{"compound": "tungsten silicide (W₃Si₂)", "space_group": "P4/mbm", "method": "GGA-PBEsol", "theoretical VBM–CBM gap [eV]": 0.0}
{"compound": "molybdenum phosphide (MoP₄)", "space_group": "C2/m", "method": "HSE", "theoretical VBM–CBM gap [eV]": 0.0}
{"compound": "full-Heusler InCo₂Cr", "system": "on the lattice of TiCo2In", "method": "PBEsol+DMFT", "theoretical VBM–CBM gap [eV]": 0.0}
{"compound": "Au3TlTiS4", "space_group": "P-43m", "method": "evGW@r²SCAN", "theoretical VBM–CBM gap [eV]": 1.7}
{"compound": "RbLaSnBr6", "space_group": "P312", "system": "+1% biaxial strain in the (11-20) plane", "method": "MS0", "theoretical VBM–CBM gap [eV]": 3.6}
{"compound": "Cd3ZnSe4", "space_group": "R3m", "method": "PBE0+SOC", "theoretical VBM–CBM gap [eV]": 2.0}
{"compound": "MoIr intermetallic", "space_group": "Cmmm", "method": "HSE", "theoretical VBM–CBM gap [eV]": 0.0, "experiment": "MoIr (Pmma): band gap 0 eV (a metal, no gap)"}
{"compound": "strontium copper oxide (Sr₂CuO₃)", "space_group": "Immm", "system": "+2% uniaxial strain along [001]", "method": "r²SCAN+rVV10", "theoretical VBM–CBM gap [eV]": 0.0, "experiment": "unstrained Sr2CuO3 (single-chain cuprate, Immm): band gap 1.5 eV"}
{"compound": "Ca₆MgCd₃In₂ intermetallic", "space_group": "I4mm", "method": "HSE03", "theoretical VBM–CBM gap [eV]": 0.0}
{"compound": "CuCl3", "space_group": "C2/m", "system": "-3.6% uniaxial strain along [001]", "method": "r²SCAN+D4", "theoretical VBM–CBM gap [eV]": 0.8}
{"compound": "CrMn₂Ru intermetallic", "space_group": "Fm3̄m", "system": "on the lattice of CrMn2Ni", "method": "PBEsol+DMFT", "theoretical VBM–CBM gap [eV]": 0.0}
{"compound": "Mg₂SiGeSb₄", "space_group": "I4̄", "method": "SG4", "theoretical VBM–CBM gap [eV]": 0.4}